DD-RSH-CAM with spin-orbit coupling gives TlCdHfF₇ (Cmcm, orthorhombic) an offset of the lowest direct gap above the band gap calculated with DD-RSH-CAM of 0.00 eV.

r²SCAN gives a neutral missing copper atom (v_Cu) in Cu₂CdSiTeSe₃ (Cm, monoclinic) a ΔM_tot per vacancy of 0.00 μB.

r²SCANh gives FeGa₇Al₂₄N₃₂ (Cm, monoclinic) a calculated electronic band gap of 3.38 eV.

vdW-DF-cx gives 2H-WSe₂ a calculated minimum direct band gap of 1.57 eV and a calculated electronic band gap Eg with SOC included of 0.84 eV. Experiment gives it a smallest direct gap of 1.69 eV (as the energy of the A exciton, extrapolated to 0 K, by reflectance contrast spectroscopy, on a flake 20 nm thick) and a band gap of 1.2 eV (2H).

r²SCAN, against HSE06's band edges predicts that beryllium at an interstitial site (Beᵢ) in CaZnSi₃O₈ (P-1, triclinic) has a donor level below the CBM of 2.02 eV and a trap depth of the deepest defect level, relative to the nearest band edge of 2.02 eV.

r²SCAN+rVV10 gives a (310)-oriented Na₂CuSb surface (Cmcm, orthorhombic) (remark: perhaps lowered by a distortion) a surface energy of 0.58 J/m2.

an estimate of Ce³⁺'s light (PBEsol ΔSCF and a learned potential's force constants, scaled to measurement) gives Ca3Al2Si3O12 (Ia-3d) an est. Ce(III) 5d-to-4f transition energy in emission of 2.45 eV.

HSE06 predicts that Ag₄CdGe₂S₇ (Cc, monoclinic) has a calculated minimum direct band gap of 1.96 eV and a calculated electronic band gap Eg with SOC included of 1.89 eV.

r²SCAN+rVV10 predicts that the (11-20) surface of BaSnF6 (R-3) has an electron affinity Eea calculated with a semilocal XC functional of 3.61 eV and an ionization energy (IE) calculated with a semilocal XC functional of 9.98 eV.

RPBE gives a (111)-oriented MgPtIn surface (F-43m, cubic) an adsorption energy of CO calculated with the RPBE functional of -0.96 eV.

r²SCAN+rVV10 gives the (010) surface of BaIrZn3 (Imma) a surface energy of 1.15 J/m2.

HSE06 with spin-orbit coupling where it matters, at 300 K gives InTa₃O₉ (P2₁/m, monoclinic) an electron density-of-states effective mass (HSE06) of 1.51 mₑ.

r²SCAN, with the LDA for the positron, unrelaxed gives ScPd₆Bi (P4/mmm, tetragonal) (vacancy: Pd2) a positron lifetime with Pd2 missing of 184 ps.

the study of a defect (r²SCAN, against HSE06's band edges, with one trapped carrier's self-interaction removed) gives a copper-on-silver substitution (Cu_Ag) in wurtz-stannite Ag₂CdSiS₄ a defect formation energy (DFE) with EF at the center of the band gap, under defect-favoring growth conditions of 0.16 eV.

PBEsol gives HfTaAl6 (P4/mmm) an E_form of -0.36 eV per atom.

r²SCAN predicts that a neutral missing sulfur atom (v_S) in Cu₆Zn₃As₄S₁₂ (P1, triclinic) has a ΔM_tot per vacancy of 0.00 μB.

r²SCAN predicts that Mg₆CdIn (P-6m2, hexagonal) has a shear modulus of elasticity of 21 GPa and a tensile modulus of 54 GPa.

r²SCAN+rVV10 gives Rh2NbIn (I4/mmm) a crystallographic density Dx of 10.81 g/cc, an E_compound − E_competing phases of -20 meV per atom, a cohesive energy of 5.80 eV per atom and a N(EF) of 0.48 per eV per atom.

r²SCAN, of the electrons alone, at long wavelengths predicts that zircon-type ScVO4 (I41/amd) has a birefringence δ of 0.188 and an index of refraction of 2.160.

r²SCAN predicts that BaSrGaTaO₆ (F-43m, cubic) has a calculated electronic band gap of 4.48 eV.

r²SCAN gives a neutral Zn vacancy in Ca2ZnO3 (Cmc21) a ΔM_tot per vacancy of 0.00 μB.

r²SCAN gives a (10-1)-oriented Ca₁₆Ge₁₅SiO₄₈ surface (P-1, triclinic) a surface energy of 1.34 J/m2.

r²SCAN+rVV10 gives rock-salt KF an E_form of -2.98 eV per atom. When KF (Fm-3m) is measured, the formation enthalpy is -562.6 kJ/mol (298 K).

r²SCAN+rVV10 gives a (010)-oriented IrBi₂ surface (P2₁/c, monoclinic) a work function of 4.40 eV.

RPBE gives the (010) surface of AuGeTe (Pmn21) a DFT-RPBE adsorption energy E_ads of H of 0.77 eV.

PBEsol predicts that a (112)-oriented Sc₃Te surface (Cmcm, orthorhombic) has a work function of 3.46 eV.

the study of doping limits (r²SCAN, against HSE06's band edges) gives spinel Y2CdSe4 (Fd-3m) an n-type doping limit (E_CBM − EF) of -0.796 eV and a Fermi-level limit for hole doping, measured upward from the top of the valence band of 0.24 eV.

r²SCAN+rVV10 gives SnGeTe₃ (P-31m, trigonal) a magnetic moment of 0.00 μ_B/atom.

r²SCAN+rVV10 gives Ga₆SnTe₁₀ (C2, monoclinic) a crystallographic density Dx of 5.58 g/cc, an E_compound − E_competing phases of -5 meV per atom and a cohesive energy of 3.12 eV per atom. Experimentally, Ga6SnTe10 (rhombohedral, R32) has a density of 5.68 g/cm³ (X-ray diffraction).

r²SCAN+U gives CaFe(CO₃)₂ (P-1, triclinic) a crystallographic density Dx of 3.27 g/cc and an E_compound − E_competing phases of 1 meV per atom.

r²SCAN gives Mo₂TcSe₃ (P2₁/m, monoclinic) a bulk modulus B of 25 GPa.

r²SCAN+rVV10 predicts that LaBi5O9 (Cm) has a magnetic moment of 0.00 μ_B/atom.